rhombohedral TlBiSe2 (space group R-3m, No. 166), (10-14)-oriented surface by r²SCAN => surface formation energy 0.2 J/m^2
Y3CoAl3 (space group Imm2) by r²SCAN => ρ 4.30 g/cm³, energy above the lowest-energy combination of other phases 62 meV/atom, cohesive energy 4.36 eV/atom, DOS(EF) 0.62 per eV per atom
fcc In, (331)-oriented surface by r2SCAN+rVV10 => WF 4.0 eV; vs lab value: In (I4/mmm): work function 4.09 eV (polycrystal, photoelectric effect)
orthorhombic Sc2ZrN3 (space group Immm, No. 71) by r²SCAN => ΔEf -2.1 eV/atom
monoclinic CdC4HO4N3·2H2O (space group P21/c, No. 14), (100)-oriented surface by r2SCAN+rVV10 => ionisation energy 6.7 eV
B2 FeCo (space group Pm-3m, No. 221), (211)-oriented surface by RPBE => WF 4.1 eV
hexagonal BaNi3Si2 (space group P63/mmc, No. 194) by r²SCAN => atomic volume 17 Å^3/atom
perovskite CaIrO3 by r²SCAN => max. atomic moment 0.46 μB, volume magnetization μ0M 0.20 T, absolute value of the spin polarization at EF 82 %, energy of the lowest non-ferromagnetic order relative to the ferromagnetic state 15 meV per magnetic atom; vs lab value: CaIrO3 (Cmcm): saturation moment per atom 0.008 μB (polycrystal, 5 K, SQUID magnetometry)
tetragonal ordered Zr0.75Ti0.25O2 (space group I-42m, No. 121) by r²SCAN => elongation of the equilibrium morphology 1, Wulff shape flatness 1.14, percentage of total facet area from the dominant form in the equilibrium morphology 48 %, weighted surface energy γ̄ (Wulff shape) 1.39 J/m^2, formation energy E_f of 5 nm NPs -3.494 eV/atom, sphericity of the Wulff shape 0.94
orthorhombic La2Ni2Ag (space group Immm, No. 71) by r2SCAN+rVV10 => compression modulus 69 GPa
monoclinic Ga2Si2O7 (space group C2/c, No. 15) by r2SCAN+rVV10 => electron effective mass 0.41 m₀
trigonal CdSb2O6 (space group P-31m, No. 162) by HSE06 with spin-orbit coupling where it matters, over all directions => electron effective mass 0.28 m₀